{"compound": "wurtzite indium phosphide", "method": "GFN1-xTB (tight binding)", "bulk modulus B_0 [GPa]": 68, "lab value": "InP (F-43m): bulk modulus = 71 GPa (from measured elastic constants)"}
{"compound": "cubic perovskite BaRuO3", "space_group": "Pm-3m", "method": "PBE", "bulk modulus B_0 [GPa]": 148}
{"compound": "Mo", "space_group": "Im-3m", "method": "PBEsol", "bulk modulus B_0 [GPa]": 282, "lab value": "bulk modulus = 261.2 GPa (bcc, polycrystal, 298 K)"}
{"compound": "Ca2SbI", "space_group": "P3m1", "method": "PBEsol", "bulk modulus B_0 [GPa]": 28}
{"compound": "hexagonal tungsten(VI) oxide", "space_group": "P6/mmm", "method": "MACE-MPA-0 (machine-learned potential)", "bulk modulus B_0 [GPa]": 163, "lab value": "WO3 (P21/c): bulk modulus = 27 GPa"}
{"compound": "LaSc2N3", "space_group": "P-3m1", "system": "on the lattice of YSc2N3", "method": "PBEsol", "bulk modulus B_0 [GPa]": 234}
{"compound": "Mg2SnGeO6", "space_group": "R3", "method": "rigid-ion Morse (force field)", "bulk modulus B_0 [GPa]": 203}
{"compound": "In3GaP4", "space_group": "P-43m", "method": "PET-OMat-S (machine-learned potential)", "bulk modulus B_0 [GPa]": 63}
{"compound": "Pb2SSe", "space_group": "Fd-3m", "method": "PET-MAD-S 1.6 (machine-learned potential)", "bulk modulus B_0 [GPa]": 52}
{"compound": "HfZrSiGe", "space_group": "Pmma", "method": "PBE", "bulk modulus B_0 [GPa]": 113}
{"compound": "HfTiI8", "space_group": "C2", "method": "MACE-MPA-0+D3(BJ) (machine-learned potential)", "bulk modulus B_0 [GPa]": 10}
{"compound": "NiPt", "space_group": "Pm-3m", "method": "EAM (force field)", "remark": "doubtful: the cell is unstable against strain in DFT", "bulk modulus B_0 [GPa]": 207}
{"compound": "Rh", "space_group": "Fm-3m", "method": "PBE", "bulk modulus B_0 [GPa]": 261, "lab value": "bulk modulus = 269 GPa"}
{"compound": "hcp thallium", "method": "PET-OMat-S (machine-learned potential)", "bulk modulus B_0 [GPa]": 28, "lab value": "bulk modulus = 35.9 GPa (300 K)"}
{"compound": "B1 indium nitride", "method": "r2SCAN", "bulk modulus B_0 [GPa]": 186, "lab value": "bulk modulus = 170 GPa"}
{"compound": "cubic CaTiO3", "space_group": "Pm-3m", "method": "PBE", "bulk modulus B_0 [GPa]": 176, "lab value": "CaTiO3 (Pnma): bulk modulus = 175 GPa (ultrasonic interferometry)"}